FeVMoO7 (P-1): calculated and measured properties

Volume
- calculated, HSE06: 14.38 Å³/atom
- calculated, r2SCANh: 14.21 Å³/atom
- calculated, r2SCAN+U: 14.38 Å³/atom
- calculated, PBE+U: 14.97 Å³/atom
- calculated, r2SCAN+U+rVV10: 14.07 Å³/atom
- calculated, r2SCAN: 14.29 Å³/atom
- calculated, PBE: 14.81 Å³/atom
- expt.: 14.30 Å³/atom (153 K, diffraction)

Highest zone-center phonon (calculated without LO-TO splitting)
- calculated, r2SCAN+U: 1003 cm⁻¹
- calculated, r2SCAN+U+rVV10: 998 cm⁻¹
- expt.: 979 cm⁻¹ (powder, FT-Raman spectroscopy)

Néel temperature
- calculated, r2SCAN+U: 3 K
- expt.: 10.8 K